| compound | symmetry | case | method | remark | result | lab value |
|---|---|---|---|---|---|---|
| orthorhombic Al6NbTi | Cmmm | - | PET-MAD-S 1.6 (machine-learned potential) | - | E_f -0.45 eV per atom | - |
| linnaeite (Co3S4) | - | uniaxially strained by +1.5% along [001] | r2SCAN meta-GGA | - | average DOS within approximately ±0.4 eV of the Fermi level 0.644 states/eV per atom; energy relative to the unstrained structure 1.171 meV atom⁻¹; longitudinal stress in uniaxial tension (+) or compression (−) 1.923 GPa | - |
| tetragonal ZrBa2Te4 | I4/mmm | - | DFT (PBE) | - | volume 39.5 Å^3/atom | - |
| Ga2InBi3 | P-3m1 | - | DFT (PBEsol) | - | E_f 0.10 eV per atom | - |
| InSbSTe2 | - | sheet | revTPSS | doubtful | conduction band minimum below the vacuum level 5.28 eV | - |
| tetragonal Sn4SeTe3 | P4/mmm | -4.5% biaxial strain in (001), no Poisson relaxation | PET-OMat-S (machine-learned potential) | without LO-TO splitting | highest Γ-point phonon frequency 106 cm-1 | - |
| rhombohedral WZr2HfF12 | R-3m | uniaxially strained by -0.75% along [1-100] | PET-OMat-S (machine-learned potential) | - | volume 18.8 Å^3/atom | - |
| monoclinic Zn3CdS4 | Pm | (100) in-plane biaxial strain of -2.4% | DFT (PBEsol) | - | lowest optical-branch frequency at the BZ center (negative for an imaginary mode) 47.50 cm-1; orientationally averaged electronic relative permittivity εr,∞ 6.131; n_avg (long-wavelength limit, mean over directions) 2.476 | - |
| monoclinic Mo5WN6 | C2/m | uniaxially strained by +3% along [001] | DFT (PBEsol) | - | longest W bond length in the first coordination shell 2.171 Å; ⟨ε⊥⟩ -0.763 % | - |
| MgZn2S3 | P3m1 | - | MACE-MPA-0 (machine-learned potential) | - | G_Hill 25.55 GPa; Hill Young's modulus EH 67.74 GPa; stiffness matrix element C11 107.5 GPa; stiffness matrix element C12 46.96 GPa; stiffness matrix element C13 38.90 GPa; stiffness matrix element C33 119.0 GPa | - |
| wurtzite CdS | P63mc | - | SevenNet-l3i5+D3(BJ) (machine-learned potential) | - | volume 25.3 Å^3/atom | volume = 25.12 Å³/atom (diffraction) |
| orthorhombic SiGe | Pmma | +2.4% biaxial strain in (100), no Poisson relaxation | PW91 | - | energy relative to the unstrained structure 14.16 meV atom⁻¹; mean biaxial stress (tension positive) 4.058 GPa | - |
| monoclinic Ti3HfSi4 | Pm | (001) in-plane biaxial strain of -1% | DFT (PBEsol) | - | volume 15.0 Å^3/atom | - |
| LiBS2 | R3m | - | DFT (PBE) | doubtful: the cell is unstable against strain in DFT | stiffness matrix element C11 65.90 GPa; stiffness matrix element C12 97.39 GPa; stiffness matrix element C13 19.52 GPa; stiffness matrix element C33 113.6 GPa; stiffness matrix element C44 12.12 GPa | - |
| cubic KCsO | F-43m | (111) in-plane biaxial strain of +0.8% | DFT-LDA | - | static k value 11.2 | - |
| SnWO5 | I4mm | - | DFT-LDA | - | theoretical band gap 2.18 eV | - |